## ytterbium manganese germanide YbMn2Ge2 [I4/mmm, No. 139]
MS-B86bl results
remark: not the ground state; 4f moments left out
density of electronic states g(E) within roughly 0.2 eV on either side of the Fermi level: 0.470 states/eV per atom
spin polarization near the Fermi level: -36.66 %
largest single-site spin moment (m_max): 2.537 Bohr magnetons
experimental value: ordered moment = 3.03 μB (powder, for Mn, 10 K, neutron diffraction)

## Hf2WCo3AlGe2 [Pm, No. 6], with the lattice vectors of Ti2WCo3AlGe2
r2SCAN results
density of electronic states g(E) within roughly 0.2 eV on either side of the Fermi level: 0.527 states/eV per atom

## intermetallic ZnIn8 [I4/mmm, No. 139], external pressure of 2 GPa
SCAN+rVV10 results
density of electronic states g(E) within roughly 0.2 eV on either side of the Fermi level: 0.384 states/eV per atom

## intermetallic Au2GaAl2 [Cmc2_1, No. 36]
r2SCAN results
remark: doubtful
density of electronic states g(E) within roughly 0.2 eV on either side of the Fermi level: 0.287 states/eV per atom